Simulation summary

* tetragonal Al2Th3 (space group P4/mbm), N_i[0], 30-atom supercell, Th-rich conditions: r2SCAN+SOC (remark: doubtful: it includes the strain energy of another functional's geometry) formation energy -2.6 eV
* ferroelectric orthorhombic ZrO2(100) slab, 13.3 Å slab: HSE06@PBE computed smallest direct gap 5.498 eV; vs measured: bulk ZrO2 (monoclinic, P21/c): smallest direct gap 5.3 eV (electron energy loss spectroscopy)
* Co3Ti, (111)-oriented film, thickness ≈ 8 Å: DFT-LDA density of states within about 0.2 eV of the Fermi level 1.393 states/eV per atom, spin polarisation near the Fermi level -26.51 %, largest spin moment on one atom 1.080 μB
* tetragonal Ag2Y(100) slab (space group I4/mmm), 5.4 Å slab: DFT-LDA surface energy 1.6 J/m2
* layered LiCoO2 (space group R-3m), Pb substituting for Co, 1 in 7: GGA-PBEsol (remark: doubtful) computed widest gap near the Fermi level 0.787 eV
* Co3Pd4 (space group C2/m), (100) surface, 15.7 Å film: GGA-PBEsol work function 4.7 eV
* tetragonal NiPdGe(001) slab (space group P4/nmm), 18.9 Å slab: MACE-MPA-0 (machine-learned potential) surface energy 1.2 J/m2
* 2H-SnS2 (space group P-3m1), ultrathin sheet, layer count 4: RPBE+D3(BJ) electron affinity 5.4 eV; vs measured: SnS2 (P-3m1): electron affinity 4.16 eV (single crystal, 300 K, slight surface contamination, possible band bending, XPS and IPES)